DFT results

Calculations on Cd2 S1 Se1 Te2 Zn2 (space group Fmm2) with DFT (PBEsol) yield an atomic volume of 27.0 Å³ per atom.

Calculations on Ag1 O4 P1 Sr1 (space group Cmcm) with Hartree-Fock yield an atomic volume of 14.9 Å³ per atom.

With SevenNet-l3i5 (machine-learned potential), we obtain for In1 O2 P1 (space group R-3m) (remark: doubtful: it relaxed to a cell whose proportions differ from the given one's by over 8%) an atomic volume of 15.5 Å³ per atom.

Calculations on MgY2ScN (space group P4/mmm) with AM05 yield an atomic volume of 21.0 Å³ per atom.

With PET-OMat-S+D3(BJ) (machine-learned potential), we obtain for Hf3 S6 Se4 Zr2 (space group P3m1) an atomic volume of 22.7 Å³ per atom.

With DFT-LDA, we obtain for Zn5S4Te (space group I-4) an atomic volume of 20.2 Å³ per atom.

With HSE06 hybrid DFT, we obtain for Al3P2As (space group I-4m2) (+0.5% biaxial strain in the (001) plane) an atomic volume of 21.3 Å³ per atom.

With SevenNet-l3i5 (machine-learned potential), we obtain for Al1 In2 N6 Sc3 (space group Amm2) an atomic volume of 11.7 Å³ per atom.

Calculations on Cr4 Ru1 (space group I4/m) ((001)-plane biaxial strain: +1%) with DFT (PBEsol) yield an atomic volume of 11.8 Å³ per atom.

Calculations on kesterite-type MgCu₂SnSe₄ with r2SCAN meta-GGA yield an atomic volume of 24.0 Å³ per atom.

With r2SCAN meta-GGA, we obtain for Hg1 Sn1 Sr1 (space group P6₃mc) an atomic volume of 29.3 Å³ per atom.

Calculations on At2 Zn1 (space group P-3m1) with r²SCAN+D3(BJ) yield an atomic volume of 34.9 Å³ per atom.

Calculations on As1 Ta1 (space group P-62m) with r²SCAN+D3(BJ) yield an atomic volume of 19.6 Å³ per atom.

Measurements on Br1 S1 (Aea2) at ambient pressure find a volume of 30.02 Å³/atom (diffraction). Calculations on Br1 S1 (space group Aea2) (external pressure of 2 GPa) with DFT-LDA (remark: doubtful: it relaxed to a cell whose proportions differ from the given one's by over 8%) yield an atomic volume of 22.3 Å³ per atom.

With DFT-LDA, we obtain for Al1 Ga1 P2 (space group P-4m2) (superlattice period 1 + 1) an atomic volume of 20.1 Å³ per atom.

Calculations on Hf1 Ti3 (space group Amm2) with r2SCAN meta-GGA yield an atomic volume of 18.6 Å³ per atom.

With r2SCAN meta-GGA, we obtain for Al3 P1 Sb2 (space group P3m1) (external pressure of 1.5 GPa) an atomic volume of 25.8 Å³ per atom.

With r2SCAN meta-GGA, we obtain for Ca1 Ir2 Ti2 (space group I4/mmm) (external pressure of 2.5 GPa) an atomic volume of 19.0 Å³ per atom.

With r²SCAN+D3(BJ), we obtain for Hf1 Nb2 Te6 (space group P-31m) an atomic volume of 27.8 Å³ per atom.

Calculations on Br2 Cs2 F2 Pt1 (space group Pmm2) with r2SCAN meta-GGA yield an atomic volume of 31.8 Å³ per atom.

With DFT-LDA, we obtain for Pb1 S1 Se1 Sn1 (space group Cm) an atomic volume of 25.1 Å³ per atom.

Calculations on Cu2 Si4 Ti1 Zr1 (space group P4mm) with vdW-DF3-opt2 yield an atomic volume of 14.5 Å³ per atom.

Calculations on C1 Mo1 Se2 Ta1 (space group P3m1) with r²SCAN+rVV10 yield an atomic volume of 16.9 Å³ per atom.

With r2SCAN meta-GGA, we obtain for F1 Pd1 Se2 (space group C222₁) an atomic volume of 19.1 Å³ per atom.